Calculated properties

According to GLLB-SC, MgCdSSe [P3m1, #156] (+3% isotropic strain within the (0001) plane) has a calculated direct band gap of 2.640 eV.
According to RS-DDH, B1 magnesium selenide (uniaxially strained by -3% along [111]) has a calculated direct band gap of 3.466 eV. Measurements on unstrained MgSe (zinc blende, F-43m) find a band gap of 4.05 eV (300 K).
According to HSE06+D3(BJ), 1T-titanium disulphide ([11-20], [1-100] shear strain component = +1.12%) has a calculated direct band gap of 0.992 eV, a total energy per atom referenced to zero strain of 0.502 meV per atom and a stress in shear of 0.799 GPa.
At the HSE06 hybrid DFT level, Sn₃AsO₄F₃ [R3, #146] shows a calculated direct band gap of 4.681 eV.
According to HISS+SOC, Mg₄SnSe₂Te₃ [R3m, #160] (+2% isotropic strain within the (0001) plane) has a calculated direct band gap of 1.594 eV, a total energy per atom referenced to zero strain of 6.262 meV per atom and a mean in-plane stress (negative in compression) of 1.953 GPa.
At the DFT (PBEsol) level, Y3CuSnS7 [P63] (+2% biaxial strain in the (0001) plane) shows a calculated direct band gap of 1.758 eV.
At the r²SCAN0 level, wurtzite aluminum monophosphide (at 6 GPa) shows a calculated direct band gap of 4.465 eV. Experiment gives AlP (zincblende, F-43m) at ambient pressure a smallest direct gap of 3.63 eV (4 K, optical).
According to PBEsol+D3(BJ), elemental selenium [R-3, #148] has a calculated direct band gap of 0.694 eV. Experiment gives Se (P3221) a smallest direct gap of 1.95 eV (at an unstated temperature).
According to TASK, CdMg₂SeTe₂ [I-4m2, #119] has a calculated direct band gap of 3.060 eV.
At the HLE17 level, BaCa₂S₃ [P-3m1, #164] (in the BaSr₂S₃ lattice) shows a calculated direct band gap of 3.596 eV.
According to WC, wurtzite beryllium telluride has a calculated direct band gap of 2.717 eV. Measurements on BeTe (zinc blende, F-43m) find a smallest direct gap of 4.1 eV (300 K, optical reflection).
According to HSE06 hybrid DFT, Ba₃B₂Ti₃O₁₂ [P-62m, #189] ((0001) plane strained biaxially by +1.6%, remaining dimensions unchanged) has a calculated direct band gap of 4.049 eV.
According to DFT (PBEsol), Sc₄Se₃STe₂ [C2, #5] (+1% isotropic strain within the (010) plane) has a calculated direct band gap of 0.783 eV.
According to HSE06 hybrid DFT, AgZn₂AlO₄ [I-42m, #121] has a calculated direct band gap of 2.414 eV.
According to DD-r²SCANH, Lu2O3 [Pbcn] has a calculated direct band gap of 6.937 eV. Experimentally, Lu2O3 (Ia-3) has a band gap of 5.79 eV (optical spectra).
According to r²SCAN0, trilithium nitride [Pm-3m, #221] (uniaxially strained by +3% along [001], zero transverse strain) has a calculated direct band gap of 3.402 eV.